{"formula": "HgZnS2 (mercury zinc sulfide)", "sg": "R3m", "xc": "MS-B86bl", "remark": "doubtful: the cell isn't fully relaxed", "calculated bandgap energy [eV]": 0.46}
{"formula": "r-BN", "case": "+1.5% uniaxial strain parallel to [11-20]", "xc": "TPSSh", "calculated bandgap energy [eV]": 4.93, "experimental value": "unstrained BN (3-layer polytype, R3m): optical gap 5.95 eV (8 K, micro-photoluminescence)"}
{"formula": "zinc-blende InP", "sg": "F-43m", "case": "[110], [001] shear strain component = +3.6%", "xc": "PBE0-1/3", "calculated bandgap energy [eV]": 2.39, "experimental value": "unstrained InP (F-43m): band gap 1.35 eV (300 K)"}
{"formula": "WRu2Cu", "sg": "Pmmm", "xc": "r2SCAN+D3(BJ)-ATM", "calculated bandgap energy [eV]": 0.00}
{"formula": "LaScGa2 intermetallic", "sg": "Fm-3m", "xc": "hybrid DFT (HSE06)", "calculated bandgap energy [eV]": 0.00}
{"formula": "CsCaAt3", "sg": "P6_3/mmc", "xc": "DD-r2SCANH", "calculated bandgap energy [eV]": 4.76}
{"formula": "BaYSe2F", "sg": "P4/mmm", "xc": "hybrid DFT (HSE06)", "calculated bandgap energy [eV]": 2.40}
{"formula": "NiTe (nickel telluride)", "sg": "R-3m", "xc": "rVV10", "calculated bandgap energy [eV]": 0.00}
{"formula": "MgNb2Ir3 intermetallic", "sg": "P4/mmm", "xc": "BEEF-vdW", "calculated bandgap energy [eV]": 0.00}
{"formula": "BaAuSn3", "sg": "I4mm", "xc": "HISS", "calculated bandgap energy [eV]": 0.00}
{"formula": "Ga2S2Se", "sg": "Cc", "case": "under biaxial strain of -1% in the (001) plane", "xc": "DFT-LDA", "calculated bandgap energy [eV]": 1.53}
{"formula": "Bi3Sb2Se", "sg": "P-3m1", "case": "lattice parameters set to Bi3Sb2Te values", "xc": "DFT (PBEsol)", "calculated bandgap energy [eV]": 0.00}
{"formula": "FrRbSeS3", "sg": "Cm", "xc": "DFT (PBEsol)", "calculated bandgap energy [eV]": 0.00}
{"formula": "HfTiZn intermetallic", "sg": "P4/nmm", "xc": "HISS+SOC", "calculated bandgap energy [eV]": 0.00}
{"formula": "Al3AsSb2", "sg": "P-4m2", "case": "lattice parameters set to Ga3AsSb2 values", "xc": "r2SCANh", "calculated bandgap energy [eV]": 1.59}
{"formula": "tetragonal LaVO4", "sg": "I41/amd", "xc": "DFT (PBEsol)", "calculated bandgap energy [eV]": 3.03, "experimental value": "LaVO4 (monoclinic monazite, P21/c): band gap 3.5 eV (powder)"}